Compound, Space group, System, observed, Method, Result
FeSn, P6/mmm, in the unit cell of FeGe, "unstrained FeSn (B35, P6/mmm): ordered moment = 1.5 μB (for Fe, 77 K)", GGA-PBEsol, density of states within about 0.2 eV of the Fermi energy 0.891 states/eV per atom; spin polarization ratio near the Fermi energy -67.19 %; maximum site-projected spin moment 1.178 μB
Cd2SeTe, P-4m2, -, -, GW (G₀W₀@PBE), calculated bandgap energy 1.11 eV
Sc2O2Se, I4/mmm, external pressure of 3 GPa, -, HSEsol, calculated smallest direct gap 3.158 eV
InGaP2, Aem2, -, "Ga0.5In0.5P (alloy, F-43m): band gap = 1.92 eV (298 K, totally disordered alloy, near 1:1 Ga:In)", HSE06@PBE, calculated bandgap energy 1.93 eV
alpha-Si3N4, P31c, +0.8% uniaxial strain along [0001], unstrained Si3N4 (P31c): volume = 10.49 Å³/atom (diffraction), PET-OMAD-S+D3(BJ) (machine-learned potential), mean atomic volume 10.4 Å3/atom
AgBC, P6_3/mmc, -, -, GGA-PBEsol, E_form 0.35 eV atom⁻¹
LuGaAl2O6, Cm, -, -, GGA-PBEsol, average electron effective mass 0.34 m_e
HfZr2GeO8, Pmm2, -, -, HSE06@PBE, calculated smallest direct gap 2.447 eV